Compound	Symmetry	Case	measured	Theory	εs
ordered Hf0.5Zr0.5O2	P4/mmm, No. 123	-	Hf0.5Zr0.5O2 (alloy): static permittivity = 61 (10 nm film, 1 kHz, zero bias, oxygen-deficient (0.1 s ozone dose), mixed orthorhombic/tetragonal, small-signal capacitance)	r2SCAN	37.3
GaBN2	P3m1, No. 156	-	-	PBEsol	10.5
ordered In0.75Al0.25N	P-43m, No. 215	same cell size and shape as Ga3AlN4	-	PBEsol	9.2
CdAs2O6	P-31m, No. 162	+2% equibiaxial strain in (0001)	-	PBEsol	12.0
W2S3Te	Pmc21	-	-	PBE+D3(BJ)	13.4
TiO2	P42/mnm	on the lattice of GeO2	unstrained TiO2 (rutile, P42/mnm): static permittivity = 173 (single crystal, along the principal crystal axis)	PBEsol	83.5
Tl3Br2I	P-6m2, No. 187	-	-	PBEsol	18.0
ScAl3N4	Pm-3m	at 8 GPa	Sc0.25Al0.75N (alloy, wurtzite, P63mc): static permittivity = 22 (film, along c, 300 K, capacitance-voltage)	PW91	32.4